1. ZrIrAs (P42/mmc): r2SCAN mass density 10.11 g/cm3, mean distance to the closest neighbouring atom 2.679 Å
2. C10H14O4Pd (P-1): r²SCAN+rVV10 mass density 1.978 g/cm3, mean distance to the closest neighbouring atom 1.172 Å, unit-cell edge length a 5.203 Å, cell parameter along the b axis 6.977 Å, c 7.875 Å, average distance from the Pd site to its 4 nearest neighbors 1.992 Å
3. Co3Cu4 (R3m): PBEsol mass density 9.372 g/cm3, mean distance to the closest neighbouring atom 2.451 Å, unit-cell edge length a 2.477 Å, c 43.13 Å, average distance from the Co site to its 12 nearest neighbors 2.476 Å
4. Mn5Pd (P-3m1): PBEsol (remark: doubtful) mass density 9.491 g/cm3, mean distance to the closest neighbouring atom 2.418 Å, unit-cell edge length a 2.508 Å, c 12.24 Å, average distance from the Mn site to its 12 nearest neighbors 2.490 Å
5. Cu3Ga (Fm-3m): r2SCAN mass density 8.892 g/cm3, mean distance to the closest neighbouring atom 2.509 Å, unit-cell edge length a 5.794 Å, average distance from the Ga site to its 8 nearest neighbors 2.509 Å
6. Cd6SeTe5 (P3m1): HSE06 mass density 5.608 g/cm3, mean distance to the closest neighbouring atom 2.795 Å, unit-cell edge length a 4.593 Å, c 22.55 Å, average distance from the Se site to its 4 nearest neighbors 2.730 Å
7. CeRuBiO (P4/nmm): PBEsol mass density 10.24 g/cm3, mean distance to the closest neighbouring atom 2.503 Å, unit-cell edge length a 4.206 Å, c 8.548 Å, average distance from the Bi site to its 4 nearest neighbors 2.634 Å
8. ordered Al0.875In0.125N (P-3m1): r2SCAN mass density 4.782 g/cm3, mean distance to the closest neighbouring atom 2.030 Å, unit-cell edge length a 5.792 Å, c 4.969 Å, average distance from the N site to its 6 nearest neighbors 2.085 Å
9. Sn6CuTeSe (P-6): r2SCAN mass density 6.860 g/cm3, mean distance to the closest neighbouring atom 2.953 Å, unit-cell edge length a 8.202 Å, c 4.082 Å, mean radius of the first coordination shell around the tin site 3.351 Å
10. Rb2K2Zn2SiGe (Cm), Cm order with 67% unlike pairs: r2SCAN mass density 3.060 g/cm3, mean distance to the closest neighbouring atom 2.972 Å, unit-cell edge length a 14.70 Å, cell parameter along the b axis 10.69 Å, c 10.02 Å, β angle of the conventional unit cell 96.17 °
11. GaFe (Pm-3m): PBEsol mass density 8.965 g/cm3, mean distance to the closest neighbouring atom 2.472 Å, unit-cell edge length a 2.854 Å, average distance from the Ga site to its 12 nearest neighbors 2.600 Å
12. KVN2 (Fd-3m): PBEsol mass density 2.840 g/cm3, mean distance to the closest neighbouring atom 2.182 Å, unit-cell edge length a 8.204 Å, average distance from the K site to its 20 nearest neighbors 3.462 Å
13. ordered Ba0.25Ca0.75O (Cmmm): r2SCAN mass density 4.237 g/cm3, mean distance to the closest neighbouring atom 2.455 Å, unit-cell edge length a 7.120 Å, cell parameter along the b axis 10.03 Å, c 3.528 Å, average distance from the Ca site to its 6 nearest neighbors 2.474 Å
14. CaWO3 (P21/c): PBEsol mass density 7.235 g/cm3, mean distance to the closest neighbouring atom 1.979 Å, unit-cell edge length a 6.300 Å, cell parameter along the b axis 6.367 Å, c 7.090 Å, β angle of the conventional unit cell 118.6 °
15. Zr2Ni3Si4 (P-3m1): r2SCAN mass density 5.640 g/cm3, mean distance to the closest neighbouring atom 2.333 Å, unit-cell edge length a 3.834 Å, c 10.89 Å, average distance from the Zr site to its 3 nearest neighbors 2.528 Å
16. ordered ZrS0.5Se1.5 (Pm): r²SCAN+rVV10 mass density 4.989 g/cm3, mean distance to the closest neighbouring atom 2.627 Å, unit-cell edge length a 6.133 Å, cell parameter along the b axis 3.762 Å, c 6.513 Å, β angle of the conventional unit cell 90.13 °
17. ErRhIn5 (P4/mmm): PBEsol mass density 9.025 g/cm3, mean distance to the closest neighbouring atom 2.860 Å, unit-cell edge length a 4.580 Å, c 7.406 Å, average distance from the Er site to its 14 nearest neighbors 3.276 Å; vs experiment: a = 4.585, c = 7.377 Å (single crystal, single-crystal X-ray diffraction)
18. Mn2PtCu8 (C2/m): r2SCAN (remark: not the ground state) mass density 9.804 g/cm3, mean distance to the closest neighbouring atom 2.554 Å, unit-cell edge length a 13.18 Å, cell parameter along the b axis 3.719 Å, c 5.852 Å, β angle of the conventional unit cell 106.2 °
19. BiInF6 (P-3): r2SCAN mass density 5.516 g/cm3, mean distance to the closest neighbouring atom 2.151 Å, unit-cell edge length a 5.395 Å, c 15.69 Å
20. Y2HgAl (P4/mmm): PBEsol mass density 7.091 g/cm3, mean distance to the closest neighbouring atom 3.125 Å, unit-cell edge length a 3.573 Å, c 7.437 Å, average distance from the Hg site to its 8 nearest neighbors 3.161 Å
21. SrPtPb (P-6m2): r2SCAN mass density 9.943 g/cm3, mean distance to the closest neighbouring atom 2.982 Å, unit-cell edge length a 4.761 Å, c 4.168 Å, minimum pair distance r_min around Pb sites 2.749 Å
22. Rb2Li2ZrSe4 (C222): PBEsol mass density 3.745 g/cm3, mean distance to the closest neighbouring atom 2.778 Å, unit-cell edge length a 6.227 Å, cell parameter along the b axis 13.58 Å, c 6.205 Å, average distance from the Se site to its 3 nearest neighbors 2.578 Å
23. CoGe2 (cobalt digermanide) (I4/mmm): r2SCAN mass density 8.135 g/cm3, mean distance to the closest neighbouring atom 2.508 Å, unit-cell edge length a 3.304 Å, c 7.637 Å, minimum pair distance r_min around Co sites 2.584 Å; vs experiment: CoGe2 (face-centered orthorhombic): density = 7.5 g/cm³
24. SnCl2O3S2 (P3121): r²SCAN+D3(BJ) mass density 3.201 g/cm3, mean distance to the closest neighbouring atom 1.841 Å, unit-cell edge length a 6.604 Å, c 12.43 Å, mean radius of the first coordination shell around the chlorine site 2.337 Å
25. ordered LaCoZn0.5Cd0.5 (P-3m1): r2SCAN (remark: doubtful: a missing or small moment may come from starting with too little spin, or none) mass density 7.282 g/cm3, mean distance to the closest neighbouring atom 2.731 Å, unit-cell edge length a 4.356 Å, c 15.92 Å, average distance from the Co site to its 3 nearest neighbors 2.515 Å
26. HgTe (mercuric telluride) (P-3m1): rev-vdW-DF2 mass density 7.935 g/cm3, mean distance to the closest neighbouring atom 2.848 Å, unit-cell edge length a 4.660 Å, average distance from the Hg site to its 7 nearest neighbors 3.184 Å; vs experiment: HgTe (sphalerite, F-43m): density = 8.0855 g/cm³ (298 K, X-ray density)
27. ordered PbZn0.5Hg0.5Te2 (Cmmm): r2SCAN mass density 7.682 g/cm3, mean distance to the closest neighbouring atom 2.894 Å, unit-cell edge length a 9.102 Å, cell parameter along the b axis 12.70 Å, c 4.453 Å, average distance from the Zn site to its 6 nearest neighbors 3.107 Å
28. PbGeSO6 (P312): r2SCAN mass density 6.265 g/cm3, mean distance to the closest neighbouring atom 1.801 Å, unit-cell edge length a 4.774 Å, c 5.478 Å, average distance from the S site to its 6 nearest neighbors 1.684 Å
29. Sn2SeTe (Pmn21): r²SCAN+rVV10 mass density 6.173 g/cm3, mean distance to the closest neighbouring atom 2.848 Å, unit-cell edge length a 4.268 Å, cell parameter along the b axis 11.84 Å, c 4.729 Å, average distance from the Sn site to its 3 nearest neighbors 2.871 Å
30. Fe4Ni5Pt (Amm2): PBEsol mass density 10.52 g/cm3, mean distance to the closest neighbouring atom 2.481 Å, unit-cell edge length a 3.553 Å, cell parameter along the b axis 3.552 Å, c 17.80 Å, average distance from the Fe site to its 12 nearest neighbors 2.505 Å
31. Nb2Co4Pt3 (P-3m1): PBEsol mass density 13.88 g/cm3, mean distance to the closest neighbouring atom 2.444 Å, unit-cell edge length a 4.228 Å, c 7.782 Å, average distance from the Pt site to its 14 nearest neighbors 2.769 Å
32. Ta2MoTe3S3 (Cm): r²SCAN+D3(BJ) mass density 7.581 g/cm3, mean distance to the closest neighbouring atom 2.526 Å, unit-cell edge length a 13.98 Å, cell parameter along the b axis 3.484 Å, c 9.324 Å, β angle of the conventional unit cell 115.3 °